Computed values

We ran PBEsol on tetragonal F4LaO4Y3 in I4mm and found that its mean electronic relative permittivity is 3.518, its long-wavelength refractive index (mean over directions) is 1.876 and its birefringence (extraordinary less ordinary index) is -0.128.

When triclinic AgInMnS3 in P1 ((001)-plane biaxial strain: -1%) is calculated with PBEsol+DMFT, the largest lasting moment of a d shell in the paramagnet is 4.702 μB and the largest instantaneous moment of a d shell is 4.734 μB.

When TaNb3Mo3Pt in Pmmm is calculated with HSE06, the formation energy is -0.31 eV per atom.

We ran r2SCAN on monoclinic Ag2HgSeSiTe3 in Cm and found that its elastic Debye temperature is 144.5 K.

When monoclinic S3Sc5Se3Y in Cm is calculated with HSE06, the density of states within about 0.4 eV of the Fermi level is 0.211 states/eV per atom and the energy of mixing from Sc2SeS and Y2SeS in the R3m structure is 20.43 meV/atom.

When VCr7 in I4/mmm is calculated with HSE06, the density of states within about 0.2 eV of the Fermi level is 0.428 states/eV per atom.

We ran SG4 on tetragonal AsIn4N2P in P-42m and found that its calculated band gap is 0.00 eV.

We ran HSE06 on tetragonal CuGaNi2 in P4/mmm (shear strain of +4.5% between the [110] and [001] directions) and found that its calculated band gap is 0.00 eV.

When Ba6MoWO12 in R-3 is calculated with r2SCAN, the calculated band gap is 2.91 eV.

When tetragonal Cu2InO2ScTe2 in P4mm is calculated with r2SCAN (remark: without LO-TO splitting), the highest zone-center phonon frequency is 498 cm⁻¹.

When hexagonal AsLi2PSr2 in P-6m2 is calculated with MACE-MPA-0 (machine-learned potential), the bulk modulus is 44 GPa.

When NdHI2 in P63/mmc is calculated with SCAN+rVV10 (remark: doubtful: it includes the strain energy of another functional's geometry), the formation energy is -1.56 eV per atom.

When orthorhombic Ru4TaW in Cmmm is calculated with vdW-DF2 (remark: doubtful: it includes the strain energy of another functional's geometry), the formation energy is 0.17 eV per atom.

When tetragonal BiO2Y2 in I4/mmm is calculated with HSE06, the volume is 20.1 Å³ per atom.

When hexagonal Ga2PdPtTi2 in P-6m2 (at a pressure of 12 GPa) is calculated with PBEsol, the lattice constant a is 4.305 Å, the lattice constant c is 5.210 Å, the density is 10.66 g/cm³, the mean distance to the nearest neighbour is 2.524 Å, the shortest distance from Ti to its first shell of neighbours is 2.600 Å and the longest distance from Ti to its first shell of neighbours is 2.807 Å.

When rhombohedral Cl6Cu2Te in R-3 is calculated with HSE06+D3 (remark: without LO-TO splitting), the highest zone-center phonon frequency is 285 cm⁻¹.

When orthorhombic AlAs2In4Sb3 in Imm2 is calculated with HSE06, the calculated band gap is 0.46 eV.

When tetragonal CdN2Si in I-42d ((001)-plane biaxial strain: -1.2%) is calculated with LDA, the energy relative to the unstrained cell is 2.391 meV/atom and the mean in-plane stress, positive in tension is -2.855 GPa.

When monoclinic As4BaMg4Sr in C2/m is calculated with vdW-DF3-opt1 (remark: doubtful), the mean electron effective mass is 0.38 electron masses.

We ran optPBE-vdW on vulcanite CuTe in Pmmn (remark: doubtful) and found that its density of states within about 0.2 eV of the Fermi level is 0.380 states/eV per atom.

When gamma-NOTa ((100)-plane biaxial strain: -1.2%) is calculated with r2SCAN, the calculated smallest direct gap is 2.839 eV. Experiment gives unstrained NOTa (C2/m) a smallest direct gap of 2.59 eV (powder, optical).

When trigonal MgPb2Se3 in P-3m1 is calculated with r2SCAN, the mean electron effective mass is 0.25 electron masses.

When tetragonal Au3BiSe4 in I-42m is calculated with r2SCAN, the calculated band gap is 0.00 eV.

We ran SCAN+rVV10 on SrNiAuZn in R3m and found that its calculated band gap is 0.00 eV.

When monoclinic AsI5Pb4 in C2/m is calculated with HSE06 (remark: without LO-TO splitting), the highest zone-center phonon frequency is 148 cm⁻¹.

When tetragonal H2NNa in P-421m is calculated with PBEsol+D3(BJ), the volume is 8.7 Å³ per atom. Experiment gives H2NNa (Fddd) a volume of 11.79 Å³/atom (diffraction).

We ran LDA on monoclinic Br4SSeSr4 in C2/m and found that its formation energy is -2.31 eV per atom.

We ran LDA on rhombohedral Ag2Cl6PbSr in R-3 and found that its mean electron effective mass is 0.70 electron masses.

We ran PET-MAD-S 1.6 (machine-learned potential) on rhombohedral O12WY6 in R-3 ((11-20)-plane biaxial strain: +3%) and found that its volume is 14.0 Å³ per atom. Experiment gives unstrained O12WY6 (R-3) a volume of 13.48 Å³/atom (diffraction).

We ran r2SCAN on rhombohedral Pb7SSe5Te in R3m (remark: without LO-TO splitting) and found that its highest zone-center phonon frequency is 205 cm⁻¹.

We ran r2SCAN+rVV10 on monoclinic CuMnO6Sr4 in C2/m and found that its largest spin moment on one atom is 2.868 μB.

When trigonal As3GaIn3P in P3m1 is calculated with PBE0, the calculated band gap is 1.11 eV.